DFT results

wurtzite boron nitride, +2% biaxial (11-20) strain at constant perpendicular cell length
functional: HSE06@PBE
theoretical smallest valence-to-conduction band gap at the same k-point: 9.670 eV
expt.: BN (hexagonal (layered), P63/mmc): smallest direct gap = 6.42 eV (film, 300 K, photocurrent excitation spectroscopy)

stishovite (silicon dioxide) (space group P42/mnm)
functional: HSE
theoretical smallest valence-to-conduction band gap at the same k-point: 7.795 eV
expt.: optical gap = 8.75 eV (single crystal, 290 K, optical absorption threshold)

zinc-blende GeC (space group F-43m), -2.25% biaxial strain in the (110) plane
functional: LDA
theoretical smallest valence-to-conduction band gap at the same k-point: 3.823 eV

MgBa2F6 (space group P-3m1)
functional: GGA-PBE
theoretical smallest valence-to-conduction band gap at the same k-point: 5.508 eV

CsBrF (space group I4/mmm)
functional: HSE06@PBE
theoretical smallest valence-to-conduction band gap at the same k-point: 3.894 eV

cadmium(II) iodide, two-dimensional (2D) nanosheet
functional: HSE
theoretical smallest valence-to-conduction band gap at the same k-point: 3.734 eV

Cu3AgO2 (space group R-3m)
functional: B3LYP
theoretical smallest valence-to-conduction band gap at the same k-point: 2.327 eV

GaAl2In3Se4Te2, two-dimensional (2D) nanosheet, uniaxial Δa/a0 = +3%, with a the shortest lattice vector
functional: PBE0@PBE
theoretical smallest valence-to-conduction band gap at the same k-point: 3.018 eV

Ba2InNbO6 (space group P4/mmm)
functional: PBE0+D3(BJ)-ATM
theoretical smallest valence-to-conduction band gap at the same k-point: 3.484 eV

ilmenite zinc metastannate
functional: GGA-PBEsol
theoretical smallest valence-to-conduction band gap at the same k-point: 1.324 eV
expt.: optical gap = 3.7 eV (at an unstated temperature, by optical absorption)

wurtzite InN (space group P63mc)
functional: HSE
theoretical smallest valence-to-conduction band gap at the same k-point: 0.567 eV
expt.: band gap = 0.7 eV (300 K, direct)

BaPI (space group Cc), +1.2% biaxial strain in the (100) plane
functional: GGA-PBEsol
theoretical smallest valence-to-conduction band gap at the same k-point: 0.262 eV

hafnium germanate (space group P-4m2)
functional: GW (G0W0 from PBE)
theoretical smallest valence-to-conduction band gap at the same k-point: 2.498 eV

Ti2AlLiO6 (space group Pmm2), at a pressure of 9 GPa
functional: LDA
theoretical smallest valence-to-conduction band gap at the same k-point: 1.409 eV

19H-SiC (space group P3m1)
functional: HSE
theoretical smallest valence-to-conduction band gap at the same k-point: 4.115 eV
expt.: SiC (cubic, F-43m): smallest direct gap = 6.0 eV (300 K)

MgZn2Se3 (space group Imm2), +4.5% uniaxial strain along [001], other dimensions held
functional: HSE06@PBE
theoretical smallest valence-to-conduction band gap at the same k-point: 2.407 eV

Y2SiGeO7 (space group Cm)
functional: GLLB-SC
theoretical smallest valence-to-conduction band gap at the same k-point: 8.029 eV

H4MgCdO4, two-dimensional (2D) nanosheet, biaxially strained in plane by +2%
functional: GGA-PBE
theoretical smallest valence-to-conduction band gap at the same k-point: 2.869 eV

YNaGe2O6 (space group P4/mmm)
functional: HSE06@PBE
theoretical smallest valence-to-conduction band gap at the same k-point: 3.595 eV

Hf2PbCaO6 (space group Amm2), at a pressure of 10 GPa
functional: HSE06@PBE
theoretical smallest valence-to-conduction band gap at the same k-point: 4.096 eV

SnGeO2 (space group P4/nmm), biaxial ε∥ = +0.75%, (001) plane
functional: HSE06@PBE
theoretical smallest valence-to-conduction band gap at the same k-point: 2.637 eV

alpha-germanium monotelluride, biaxial ε∥ = +1.5%, (0001) plane
functional: HSE06@PBE
theoretical smallest valence-to-conduction band gap at the same k-point: 0.754 eV

MoHfLi2O6 (space group R3), biaxial ε∥ = +1.6%, (0001) plane
functional: HSE
theoretical smallest valence-to-conduction band gap at the same k-point: 4.622 eV

LaLuO3 (space group P3m1), +6.75% shear strain between [0001] and [1-100]
functional: HSE06@PBE
theoretical smallest valence-to-conduction band gap at the same k-point: 6.000 eV
expt.: unstrained LaLuO3 (perovskite, Pnma): optical gap = 5.6 eV

In2Sc5N7 (space group C2/m), +1.6% biaxial (010) strain at constant perpendicular cell length
functional: LDA
theoretical smallest valence-to-conduction band gap at the same k-point: 0.818 eV

rutile NiF2 (space group P42/mnm)
functional: GGA-PBE
theoretical smallest valence-to-conduction band gap at the same k-point: 1.413 eV
expt.: band gap = 9.0 eV

MgZnO2 (space group P3m1), -0.8% uniaxial strain along [0001]
functional: WC
theoretical smallest valence-to-conduction band gap at the same k-point: 1.633 eV
expt.: MgZnO2 (alloy, P63mc): band gap = 4.5 eV (film)

Na3AsSe4 (space group P-421c), biaxial ε∥ = +2.25%, (001) plane
functional: HSE06@PBE
theoretical smallest valence-to-conduction band gap at the same k-point: 1.323 eV

alane (space group R-3c), at a pressure of 4.5 GPa
functional: PW91
theoretical smallest valence-to-conduction band gap at the same k-point: 3.030 eV
expt.: AlH3 (R-3c) at ambient pressure: optical gap = 3.72 eV (powder, UV-vis diffuse reflectance absorption edge)

GaSe, sheet
functional: HSE
theoretical smallest valence-to-conduction band gap at the same k-point: 3.166 eV

wurtzite aluminum nitride (space group P63mc), at a pressure of 10 GPa
functional: PBEsol+D3(BJ)
theoretical smallest valence-to-conduction band gap at the same k-point: 4.623 eV
expt.: AlN (adamantine, P63mc) at ambient pressure: band gap = 6.2 eV (300 K)

AlIn3P4 (space group R3m)
functional: HSE
theoretical smallest valence-to-conduction band gap at the same k-point: 1.921 eV
expt.: AlIn3P4 (alloy, P63mc): band gap = 2.05 eV (nanostructure, 300 K, cathodoluminescence)